Calculated properties

[r²SCAN] Ti6In2CO (Fm-3m): L* value = 78, CIE 1976 a* coordinate = -1, b* = -2, colour coordinate C* (CIELAB) = 2
[r2SCAN+U shifted to the HSE06 gap] GaV₂O₆ (Cm, No. 8): computed E_onset − Eg = 0.07 eV, photon energy at which the direct absorption coefficient reaches 10 μm⁻¹ = 2.54 eV, optical absorption coefficient for vertical transitions at a wavelength of 589 nm = 2.2 per μm, theoretical maximum power conversion efficiency of a 0.5 μm thick solar cell from direct absorption = 21.8 %
[r²SCAN] KHSi₂O₅ (Pnma, No. 62): energy above hull (E_hull) = 0.0 meV/atom, cohesive energy (E_coh) = 5.55 eV atom⁻¹, crystal density = 2.43 g/cc; vs experiment: KHSi2O5 (phase not stated): density = 2.417 g/cm³ (orthorhombic)
[r²SCAN] PdGaTeO₆ (C2/c, No. 15): volume magnetization μ0M = 0.12 T
[r²SCAN] CdC2O4 (P21/c): mean atomic volume = 11.8 Å³ per atom; vs experiment: volume = 11.66 Å³/atom (293 K, diffraction)
[r2SCAN shifted to the HSE06 gap] Sr6Mg7H26 (C2/m): n(0) = 1.93, optical dielectric constant = 3.74, optical constant n at 589 nm = 2.00, birefringence Δn at long wavelengths = 0.013, birefringence at a wavelength of 589 nm = 0.015, Abbe value = 20
[r2SCAN+rVV10] Na3Nd2YTe6 (C2/m): Bader volume averaged over Na sites = 10.1 Å3, Bader volume averaged over Nd sites = 21.2 Å3, Bader volume averaged over Y sites = 16.6 Å3, Bader volume averaged over Te sites = 49.6 Å3
[r²SCAN] BaNi6Ga4 (P-6m2): unscreened Drude plasma energy = 3.26 eV, lowest plasmon frequency = 12.69 eV, plasmonic quality factor −ε1/ε2 at 633 nm = 0.27, αs (opaque sample) = 40 %, visible light transmittance of a 10 nm film = 27 %, hyperbolic spectral bandwidth Δ(ħω) = 0.00 eV
[r²SCAN] TiAg2 (P4/nmm): Ti 3d partial density of states at the Fermi level per eV per Ti atom = 0.81, Ag 4d partial density of states at the Fermi level per eV per Ag atom = 0.046
[r²SCAN] NiPd₉Pt₂ (P4/mmm, No. 123): first-neighbor distance r(Ni–Pd) = 2.69 angstrom, distance between nearest palladium atoms = 2.69 angstrom, first-neighbor distance r(Pd–Pt) = 2.75 angstrom
[r²SCAN] ordered ScGe₀.₅Si₀.₅ (P2₁/m, No. 11): stiffness coefficient c11 = 220 GPa, stiffness coefficient c12 = 35.4 GPa, stiffness coefficient c13 = 52.6 GPa, stiffness coefficient c22 = 204 GPa, stiffness coefficient c23 = 70.9 GPa, stiffness coefficient c33 = 178 GPa
[r²SCAN] Ba2Au3Sb (Fmmm): hyperbolic spectral bandwidth Δ(ħω) = 0.05 eV, average interband contribution to Im(ε) in the 800–2500 nm range = 18
[HSE06] TlAg3TiSe4 (P-43m): computed Eg^dir = 2.69 eV, computed Eg (with SOC) = 2.06 eV, computed lowest direct bandgap including spin-orbit interaction = 2.48 eV
[r²SCAN] Zr₂Ta₄Sn₃C₃ (C2/c, No. 15), Sn-119 Mossbauer data: site-averaged isomer shift δIS (CaSnO₃ or SnO₂ reference) = 1.93 mm/s
[r²SCAN] Hf₃Pd₄In₂ (P3̄m1, No. 164): σ_abs/V for a small spherical nanoparticle in water at λ = 400–700 nm = 17 μm²/μm³, σ_abs/V for a small spherical nanoparticle in water at λ = 700–1350 nm = 5.4 μm²/μm³
[r²SCAN] Ru₃RhAl₄ (P4/mmm, No. 123): interband contribution to ε2 at 3 eV = 10, interband contribution to ε2 at 5 eV = 5.7